First-principles data

1. rhombohedral Ba₂BiAsO₆ in R3̄, at the lattice parameters of Ba₂BiSbO₆: DFT-PBEsol bulk modulus B0 92 GPa
2. cubic SnTiCl₆ in Fm3̄m: SevenNet-0 (machine-learned potential) bulk modulus B0 28 GPa
3. monoclinic Cd₃AsCl₃ in Pm: DFT-PBEsol bulk modulus B0 16 GPa
4. trigonal CaTiSeO₆ in P312: DFT (r2SCAN) bulk modulus B0 119 GPa
5. scheelite-type barium tungstate in I4₁/a, I41/a symmetry prior to optimization: PET-OMAD-S (machine-learned potential) bulk modulus B0 61 GPa; vs lab value: bulk modulus 57 GPa
6. cubic neptunium monotelluride in Fm3̄m: PET-OMat-S (machine-learned potential) bulk modulus B0 59 GPa; vs lab value: bulk modulus 62 GPa
7. monoclinic NiTlSe in C2/m: PET-OMat-S (machine-learned potential) bulk modulus B0 25 GPa
8. tetragonal HfTaV₂Ge₂ in P4mm: DFT-PBEsol bulk modulus B0 187 GPa
9. cubic YOs₂ in Fd3̄m: DFT-PBEsol bulk modulus B0 228 GPa
10. hexagonal MnMoP₂ in P6₃/mmc: hybrid DFT (HSE06) (remark: doubtful) bulk modulus B0 128 GPa
11. tetragonal niobium monosulfide in P4/nmm: DFT (r2SCAN) bulk modulus B0 116 GPa
12. tetragonal Mo₂NbGe₂ in P4/mbm: DFT-PBEsol bulk modulus B0 209 GPa